We ran r2SCAN on Ge2VN4 in P63/mmc (remark: the magnetic order is undecided) and found that its largest atomic moment is 0.85 μB, its magnetisation is 0.15 T, its size of the spin polarisation at Fermi level is 100 % and its lead of parallel spins over the best other order is 0.0 meV per magnetic atom. When MnFe2Pd in P4/mmm is calculated with r2SCAN, the largest atomic moment is 3.97 μB, the magnetisation is 2.16 T, the size of the spin polarisation at Fermi level is 23 % and the lead of parallel spins over the best other order is 14 meV per magnetic atom. We ran r2SCAN+U on FePtInO5 in P21 and found that its largest atomic moment is 3.87 μB, its magnetisation is 0.00 T and its lead of parallel spins over the best other order is -160 meV per magnetic atom. When KCuNiF6 in Pnma is calculated with r2SCAN+U, the largest atomic moment is 1.65 μB, the magnetisation is 0.00 T and the lead of parallel spins over the best other order is -71 meV per magnetic atom. When Sr2ScRuO6 in P21/c is calculated with r2SCAN, the largest atomic moment is 1.54 μB, the magnetisation is 0.00 T and the lead of parallel spins over the best other order is -61 meV per magnetic atom. When it is measured, the ordered moment is 1.97 μB (for Ru, 3 K, neutron powder diffraction). We ran r2SCAN+U on Ti3O5 in P21/c and found that its largest atomic moment is 0.65 μB, its magnetisation is 0.13 T and its lead of parallel spins over the best other order is -30 meV per magnetic atom. We ran r2SCAN+rVV10 on CoZn2In in Pmmn and found that its largest atomic moment is 1.39 μB, its magnetisation is 0.00 T, its size of the spin polarisation at Fermi level is 0.00 % and its lead of parallel spins over the best other order is -48 meV per magnetic atom. When ilmenite-type NiMnO3 in R-3 is calculated with r2SCAN, the largest atomic moment is 2.43 μB, the magnetisation is 0.25 T and the lead of parallel spins over the best other order is -115 meV per magnetic atom. Measurements on it find an ordered moment of 2.2 μB (for Mn, neutron diffraction) and a saturation magnetisation of 0.126 T (ilmenite, 298 K). When Mg6Ni3Fe2O12 in C2/m is calculated with r2SCAN+U, the largest atomic moment is 3.97 μB, the magnetisation is 0.00 T and the lead of parallel spins over the best other order is -142 meV per magnetic atom. When MoMn2Co3B3 in Pmma is calculated with r2SCAN, the largest atomic moment is 2.96 μB, the magnetisation is 1.33 T, the size of the spin polarisation at Fermi level is 48 % and the lead of parallel spins over the best other order is 55 meV per magnetic atom. We ran r2SCAN+rVV10 on CuHg3AlO5 in Pc and found that its largest atomic moment is 0.59 μB, its magnetisation is 0.00 T and its lead of parallel spins over the best other order is -27 meV per magnetic atom. We ran r2SCAN+U on V5O6 in R-3 and found that its largest atomic moment is 1.91 μB, its magnetisation is 0.00 T and its lead of parallel spins over the best other order is -165 meV per magnetic atom. We ran r2SCAN+U on LaMnAlO4 in P1 (remark: the magnetic order is undecided) and found that its largest atomic moment is 4.21 μB, its magnetisation is 0.08 T and its lead of parallel spins over the best other order is -72 meV per magnetic atom. We ran r2SCAN on LaFe5P3 in P4mm and found that its largest atomic moment is 2.55 μB, its magnetisation is 0.66 T and its size of the spin polarisation at Fermi level is 6 %. When LaMoGa in P4/nmm is calculated with r2SCAN, the largest atomic moment is 0.19 μB, the magnetisation is 0.00 T, the size of the spin polarisation at Fermi level is 0.00 % and the lead of parallel spins over the best other order is -5 meV per magnetic atom. When PdTe6O13 in R-3 is calculated with HSE06+D3, the largest atomic moment is 1.35 μB, the magnetisation is 0.00 T and the lead of parallel spins over the best other order is -19 meV per magnetic atom. When LaCr3 in I4/mmm is calculated with r2SCAN, the largest atomic moment is 3.09 μB, the magnetisation is 0.00 T and the size of the spin polarisation at Fermi level is 0.00 %. When GdWB4 in P6/mmm is calculated with r2SCAN, the largest atomic moment is 6.95 μB, the magnetisation is 1.30 T, the size of the spin polarisation at Fermi level is 23 % and the lead of parallel spins over the best other order is 7 meV per magnetic atom. We ran r2SCAN on Ba2PdMoTe4 in P63/m (remark: the magnetic order is undecided) and found that its largest atomic moment is 0.05 μB, its magnetisation is 0.01 T and its size of the spin polarisation at Fermi level is 52 %. We ran r2SCAN+U on Al2VO4 in Pma2 and found that its largest atomic moment is 2.10 μB, its magnetisation is 0.00 T and its lead of parallel spins over the best other order is -254.8 meV per magnetic atom. We ran r2SCAN on BaScF in I4/mmm and found that its largest atomic moment is 0.70 μB, its magnetisation is 0.00 T, its size of the spin polarisation at Fermi level is 2 % and its lead of parallel spins over the best other order is -20 meV per magnetic atom. When V2AlAs3 in P63mc is calculated with r2SCAN+rVV10, the largest atomic moment is 2.14 μB, the magnetisation is 0.00 T, the size of the spin polarisation at Fermi level is 0.00 % and the lead of parallel spins over the best other order is -63 meV per magnetic atom. When CdCoFe2V2O10 in Pmn21 is calculated with r2SCAN (remark: the magnetic order is undecided), the largest atomic moment is 3.77 μB, the magnetisation is 0.00 T and the lead of parallel spins over the best other order is -84 meV per magnetic atom. We ran r2SCAN+rVV10 on BiPa2S6 in C2/m (remark: the magnetic order is undecided) and found that its largest atomic moment is 0.45 μB, its magnetisation is 0.06 T, its size of the spin polarisation at Fermi level is 100 % and its lead of parallel spins over the best other order is 0.0 meV per magnetic atom.